Computed values

monoclinic Sc2SeSCl2 in P2/c
functional: r2SCAN+D4
bulk modulus: 30 GPa

cubic NaBiSe2 in Fd-3m
functional: r2SCAN+rVV10
density: 6.15 g/cm³
energy above competing phases: -76 meV/atom
cohesive energy: 3.13 eV/atom
experiment: NaBiSe2 (NaCl type, disordered cations, Fm-3m): density 6.4 g/cm³ (powder, pycnometer)

orthorhombic Li2TaO3(105) in Immm
functional: r²SCAN
surface energy: 0.99 J/m²

triclinic Ag7BeCdIn23As16Se16 in P1
functional: HSEsol
energy of formation: -0.44 eV per atom

monoclinic Ta2O5 in C2/m
functional: r²SCAN
bulk modulus: 216 GPa

wurtsalt ZnZrN2 in P3m1
functional: r2SCAN, without spin-orbit coupling, over all directions
mean electron mass: 1.39 electron masses

orthorhombic Be3WN4(010) in Pmn2_1
functional: r²SCAN
surface energy: 1.01 J/m²

cubic Mg2IrZn in Fm-3m
functional: r2SCAN+rVV10
shear modulus: 37 GPa
Young's modulus: 99 GPa

tetragonal NaLiSrGeO4(100) in I-4
functional: r²SCAN
remark: on (100), nearest to Na and O
barrier to splitting gaseous H2 in r2SCAN: 0.17 eV
barrier to splitting adsorbed H2 in r2SCAN: 0.28 eV
transition-state energy for splitting H2 in r2SCAN: 0.17 eV
energy of H2's fragments side by side in r2SCAN: 0.11 eV

Ge2As2Te5 in R3m
functional: rev-vdW-DF2
volume: 28.3 Å³ per atom

orthorhombic NiPd4Al in Cmmm
functional: r²SCAN
shear modulus: 60 GPa
Young's modulus: 163 GPa

orthorhombic CsNbTe3 in C222_1
functional: r2SCAN+rVV10
energy above competing phases: -4 meV/atom

triclinic In8Ga3AlAs12(010) in P1
functional: r²SCAN
surface energy: 0.61 J/m²

rhombohedral Li6Sr2HgO6 in R-3
functional: GGA-PBEsol
shear modulus: 46 GPa
Young's modulus: 115 GPa

cubic FeCoNiGa in F-43m
functional: r²SCAN
density: 8.60 g/cm³
energy above competing phases: 54 meV/atom
cohesive energy: 4.48 eV/atom
states at Fermi level: 0.45 per eV per atom

trigonal La2O2(O2) in P3_121, (01-12) surface plane
functional: r²SCAN
surface energy: 0.89 J/m²

Cs7Ca2H11 in I4/mmm
functional: an estimate of Ce³⁺'s light (r2SCAN+U ΔSCF and a learned potential's force constants, scaled to measurement)
estimated energy of Ce³⁺'s 5d-4f emission: 2.01 eV

tetragonal InGaN2 in I-42d
functional: r2SCAN+rVV10
bulk modulus: 170 GPa

monoclinic Ga2S3
functional: the study of doping limits (r2SCAN, against HSE06's band edges)
p-type doping limit above the valence-band top: 0.35 eV
n-type doping limit below the conduction-band bottom: 0.17 eV
higher doping limit: 0.35 eV

monoclinic Zn12Sn5Si7N24 in C2
functional: r²SCAN
shear modulus: 97 GPa
Young's modulus: 247 GPa

rhombohedral NiPt in R-3m
functional: r²SCAN
energy of formation: -0.11 eV per atom
experiment: NiPt (P4/mmm): formation enthalpy -19 kJ/mol, or -0.096 eV/atom (298 K, calorimetry)

orthorhombic Na2CaGeO4 in Pmn2_1
functional: r2SCAN+U, scaled to measurement
energy of Mn²⁺'s emission from r2SCAN+U: 2.47 eV

orthorhombic Y3AlO6 in Cmc2_1
functional: HSE
calculated least direct gap: 6.22 eV

monoclinic KBiNiTeO6 in Pc
functional: r2SCANh
largest atomic moment: 1.71 μB
magnetisation: 0.00 T
lead of parallel spins over the best other order: -14 meV per magnetic atom

tetragonal Mg4InO4N in I4/m
functional: HSE
net moment: 0.00 μB per atom

Bi2Mg6O9 in P-3
functional: r²SCAN
electronic permittivity by r2SCAN: 3.34

Sr6Bi2Te3 in C2/m
functional: r2SCAN+rVV10
volume: 42.2 Å³ per atom

orthorhombic YCoGeO5 in Pbam
functional: r²SCAN
shear modulus: 101 GPa
Young's modulus: 260 GPa

Ta5NbC6 in C2/m
functional: r²SCAN
density: 13.30 g/cm³
energy above competing phases: 5 meV/atom
cohesive energy: 8.34 eV/atom
states at Fermi level: 0.28 per eV per atom

orthorhombic MgBeF4 in Cmcm
functional: HSE
calculated least direct gap: 9.66 eV

MgTiN2 in Pnma
functional: r²SCAN
density: 3.64 g/cm³
energy above competing phases: 36 meV/atom
cohesive energy: 5.52 eV/atom

monoclinic Nb2ReNi9 in C2/m
functional: r²SCAN
density: 10.54 g/cm³
energy above competing phases: 42 meV/atom
cohesive energy: 5.35 eV/atom
states at Fermi level: 0.69 per eV per atom